Simulation summary

crystal	space group	theory	mean atomic volume [Å³ per atom]	observed
TiPt	#141	PBE	16	TiPt (Pm-3m): volume 16.26 Å³/atom (diffraction)
Li2PdF6	P42/mnm	r2SCAN	11	Li2PdF6 (P21/c): volume 10.73 Å³/atom (diffraction)